First-principles data

formula, space group, functional, remark, result, experimental value
RuCoSrO5, "C2/c, no. 15", r2SCAN, -, highest magnetic moment on any atom 2.57 Bohr magnetons; saturation magnetization 0.11 T, -
orthorhombic BFO, -, r2SCAN, -, highest magnetic moment on any atom 3.82 Bohr magnetons; saturation magnetization 0.00 T; energy advantage of parallel spin alignment over the best alternative arrangement -263 meV per magnetic atom, "BiFeO3 (R3c): ordered moment 3.75 μB (for Fe), saturation magnetisation 0.0146 T (nanostructure, 300 K, weak ferromagnetism, nanocrystalline film, from hysteresis loop)"
Heusler AlCrFe2, -, r2SCAN, -, highest magnetic moment on any atom 2.40 Bohr magnetons; saturation magnetization 0.00 T; magnitude of the spin polarization at the Fermi level 0.00 %, "saturation moment per atom 0.417 μB (L21, 4.2 K)"
Fe2La2BaO7, "I4/mmm, no. 139", r2SCAN, -, highest magnetic moment on any atom 3.72 Bohr magnetons; saturation magnetization 0.00 T; energy advantage of parallel spin alignment over the best alternative arrangement -339 meV per magnetic atom, -
SrTcO3, Pnma, r2SCAN, -, highest magnetic moment on any atom 1.49 Bohr magnetons; saturation magnetization 0.00 T; energy advantage of parallel spin alignment over the best alternative arrangement -349 meV per magnetic atom, "ordered moment 1.9 μB (perovskite, powder, for Tc, earlier experiment)"
TiVP2O8, "R3, no. 146", r2SCAN+U, the magnetic order is undecided, highest magnetic moment on any atom 2.31 Bohr magnetons; saturation magnetization 0.08 T; energy advantage of parallel spin alignment over the best alternative arrangement -33 meV per magnetic atom, -
IrCuO4, "Cmmm, no. 65", r2SCAN, -, highest magnetic moment on any atom 0.67 Bohr magnetons; saturation magnetization 0.00 T; magnitude of the spin polarization at the Fermi level 0.00 %; energy advantage of parallel spin alignment over the best alternative arrangement -33 meV per magnetic atom, -
Ca2MoO4, Pbca, HSE06, -, highest magnetic moment on any atom 1.00 Bohr magnetons; saturation magnetization 0.00 T; energy advantage of parallel spin alignment over the best alternative arrangement -73 meV per magnetic atom, -
MnOs, Pmma, r2SCAN, -, highest magnetic moment on any atom 3.20 Bohr magnetons; saturation magnetization 0.00 T; magnitude of the spin polarization at the Fermi level 0.00 %; energy advantage of parallel spin alignment over the best alternative arrangement -15 meV per magnetic atom, -
V2SrO5, "Pmmn, no. 59", r2SCAN+U, -, highest magnetic moment on any atom 0.71 Bohr magnetons; saturation magnetization 0.00 T; energy advantage of parallel spin alignment over the best alternative arrangement -16 meV per magnetic atom, -
CrLiPO4, "P2_1/m, no. 11", r2SCAN+U, -, highest magnetic moment on any atom 3.11 Bohr magnetons; saturation magnetization 0.00 T; energy advantage of parallel spin alignment over the best alternative arrangement -57 meV per magnetic atom, -
CoPrGe2, "Cmcm, no. 63", r2SCAN, 4f moments left out, highest magnetic moment on any atom 0.86 Bohr magnetons; saturation magnetization 0.00 T; magnitude of the spin polarization at the Fermi level 0.00 %; energy advantage of parallel spin alignment over the best alternative arrangement -12 meV per magnetic atom, -
CsO3 (cesium ozonide), "P2_1/c, no. 14", r2SCAN, the magnetic order is undecided, highest magnetic moment on any atom 0.29 Bohr magnetons; saturation magnetization 0.00 T; energy advantage of parallel spin alignment over the best alternative arrangement 0.0 meV per magnetic atom, -
Cu2ZrSc3, "P4/mmm, no. 123", r2SCAN, the magnetic order is undecided, highest magnetic moment on any atom 0.26 Bohr magnetons; saturation magnetization 0.00 T; magnitude of the spin polarization at the Fermi level 0.00 %; energy advantage of parallel spin alignment over the best alternative arrangement -2 meV per magnetic atom, -
BiGa2Ba5, "I4/mcm, no. 140", r2SCAN, the magnetic order is undecided, highest magnetic moment on any atom 0.11 Bohr magnetons; saturation magnetization 0.08 T; magnitude of the spin polarization at the Fermi level 26 %, -
Ni2MgO3, "Immm, no. 71", r2SCAN, -, highest magnetic moment on any atom 1.59 Bohr magnetons; saturation magnetization 0.00 T; energy advantage of parallel spin alignment over the best alternative arrangement -121 meV per magnetic atom, -